First-principles data

rhombohedral Mg3InGaO6 (magnesium indium gallium oxide) [No. 160] was studied in PBEsol, where its lattice constant a equals 3.327 Å and its lattice constant c equals 40.63 Å. Within PBEsol, orthorhombic AlInPAs [No. 25] is found to have a lattice constant a of 4.064 Å, a unit-cell edge length b of 4.090 Å and a lattice constant c of 5.771 Å. Within r²SCAN, monoclinic In4AlP5 (indium aluminum phosphide) [No. 8] is found to have a lattice constant a of 7.122 Å, a unit-cell edge length b of 4.112 Å and a lattice constant c of 16.98 Å. BAs [P63/mmc] was studied in rev-vdW-DF2, where its lattice constant a equals 3.389 Å and its lattice constant c equals 7.306 Å. When Cu (fcc, Fm-3m) is measured, the density is 8.93 g/cm³. dhcp copper was studied in PBE, where its lattice constant a equals 2.563 Å, its lattice constant c equals 8.431 Å, its ρ_calc equals 8.800 g/cm3, its nearest-neighbor distance averaged over all atoms equals 2.563 Å and its minimum nearest-neighbour distance equals 2.563 Å. Sc substituting for Mo in WMoTe4 [P-6m2] (1 in 4) was studied in rev-vdW-DF2, where its lattice constant a equals 3.564 Å, its lattice constant c equals 14.05 Å, its average distance from the dopant site to its 6 nearest neighbors equals 2.848 Å and its relative change in volume per atom equals 1.514 %. Within PBE, trigonal SnSi4C5 [No. 156] is found to have a lattice constant a of 3.198 Å and a lattice constant c of 13.16 Å. Within PBEsol, the Cl_O defect (next to 1 Al, 1 Cu and 2 In) in monoclinic Cu2InAlO4 (copper indium aluminum oxide) [No. 12] (6.25% Cl substitution) is found to have a lattice constant a of 11.54 Å, a unit-cell edge length b of 3.044 Å, a lattice constant c of 5.567 Å, an average distance from the dopant site to its 4 nearest neighbors of 2.547 Å and a relative change in volume per atom of 3.075 %. The Ge_Bi defect (next to 1 Se and 5 Te) in triclinic BiSbSeTe2 [No. 1] (substitution level 1/6) was studied in PBE+D3(BJ), where its lattice constant a equals 4.205 Å, its unit-cell edge length b equals 7.285 Å, its lattice constant c equals 10.22 Å, its average distance from the dopant site to its 6 nearest neighbors equals 2.961 Å and its relative change in volume per atom equals -2.280 %. Within r²SCAN, the Mg_Ga defect in orthorhombic In5Ga2AlSb8 (indium gallium aluminum antimonide) [No. 38] (substitution level 1/4) is found to have a lattice constant a of 4.519 Å, a unit-cell edge length b of 18.18 Å, a lattice constant c of 12.88 Å, an average distance from the dopant site to its 4 nearest neighbors of 2.789 Å and a relative change in volume per atom of 0.814 %. The Sn_Ga defect in gallium(III) nitride (substitution level 1/18) was studied in PBEsol, where its lattice constant a equals 3.207 Å, its lattice constant c equals 5.239 Å, its average distance from the dopant site to its 4 nearest neighbors equals 2.087 Å and its relative change in volume per atom equals 2.702 %. The Sb_Hf defect in 1T-hafnium disulphide (1-in-9 doping, with +3% equibiaxial strain parallel to (0001)) was studied in PBE+D3(BJ), where its lattice constant a equals 3.706 Å, its lattice constant c equals 5.673 Å, its average distance from the dopant site to its 6 nearest neighbors equals 2.637 Å and its relative change in volume per atom equals -0.985 %. orthorhombic WMoN (tungsten molybdenum nitride) [No. 74] was studied in PBE, where its lattice constant a equals 4.204 Å, its unit-cell edge length b equals 4.250 Å, its lattice constant c equals 8.256 Å, its ρ_calc equals 13.23 g/cm3, its nearest-neighbor distance averaged over all atoms equals 2.125 Å and its minimum nearest-neighbour distance equals 2.122 Å. The Se_As defect (site 1 of 2) in monoclinic Ga5PAs4 [No. 8] (substitution level 1/12) was studied in r²SCAN, where its lattice constant a equals 6.906 Å, its unit-cell edge length b equals 20.02 Å, its lattice constant c equals 3.983 Å, its average distance from the dopant site to its 4 nearest neighbors equals 2.563 Å and its relative change in volume per atom equals 1.610 %. Within PBE, the Pb_Ga defect (site 3 of 5) in monoclinic Ga5AlN6 (gallium aluminum nitride) [No. 8] (substitution level 1/15) is found to have a lattice constant a of 11.94 Å, a unit-cell edge length b of 3.237 Å, a lattice constant c of 7.706 Å, an average distance from the dopant site to its 4 nearest neighbors of 2.250 Å and a relative change in volume per atom of 3.456 %. The Si_Ga defect (next to 4 As) in trigonal GaInPAs [No. 156] (substitution level 1/9) was studied in PBEsol, where its lattice constant a equals 4.073 Å, its lattice constant c equals 20.10 Å, its average distance from the dopant site to its 4 nearest neighbors equals 2.413 Å and its relative change in volume per atom equals 0.180 %. A vanadium atom occupying a Zr lattice site (next to 5 C and 1 N) in tetragonal ZrTiCN [No. 99] (12.5% V substitution) was studied in r²SCAN, where its lattice constant a equals 3.149 Å, its lattice constant c equals 8.942 Å, its average distance from the dopant site to its 6 nearest neighbors equals 2.210 Å and its relative change in volume per atom equals -2.307 %. Within PBEsol, Ga substituting for Si (next to 1 C) in Si3CGe2 [P3m1] (1 in 12) is found to have a lattice constant a of 3.616 Å, a lattice constant c of 9.178 Å, an avg. dopant–NN distance of 1.998 Å and a relative change in volume per atom of 0.222 %. Fe substituting for Ru in Heusler TiAlRu2 [Fm-3m] (1 in 16) was studied in PBEsol, where its lattice constant a equals 6.015 Å, its average distance from the dopant site to its 8 nearest neighbors equals 2.607 Å and its relative change in volume per atom equals -0.475 %. Measurements on BN (P-6m2) find a = 2.504, c = 6.661 Å (α, hexagonal). BN [P-6m2] was studied in r2SCAN+rVV10, where its lattice constant a equals 2.502 Å and its lattice constant c equals 6.454 Å. Within r²SCAN, the Al_Hg defect (next to 4 Te) in monoclinic Hg2Cd3Se2Te3 [No. 8] (substitution level 1/6) is found to have a lattice constant a of 7.872 Å, a unit-cell edge length b of 4.538 Å, a lattice constant c of 18.49 Å, an average distance from the dopant site to its 4 nearest neighbors of 2.644 Å and a relative change in volume per atom of -0.491 %. The Bi_Cd defect (next to 1 Se and 3 Te) in rhombohedral Cd2SeTe [No. 160] (substitution level 1/14) was studied in PBEsol, where its lattice constant a equals 4.462 Å, its lattice constant c equals 22.18 Å, its average distance from the dopant site to its 4 nearest neighbors equals 2.972 Å and its relative change in volume per atom equals 2.307 %. Measurements on Li2GeO3 (Cmc21) find a = 9.634, b = 5.481, c = 4.843 Å (diffraction, on the paper's own axes) and a density of 3.5 g/cm³ (single crystal, 293 K, ultrasonic velocity). orthorhombic lithium metagermanate [No. 36] was studied in r²SCAN, where its lattice constant a equals 9.583 Å, its unit-cell edge length b equals 5.449 Å, its lattice constant c equals 4.852 Å, its ρ_calc equals 3.526 g/cm3, its nearest-neighbor distance averaged over all atoms equals 1.802 Å and its minimum nearest-neighbour distance equals 1.715 Å. Within rev-vdW-DF2, hexagonal TaMoS4 (tantalum molybdenum sulfide) [No. 187] is found to have a lattice constant a of 3.246 Å and a lattice constant c of 12.25 Å.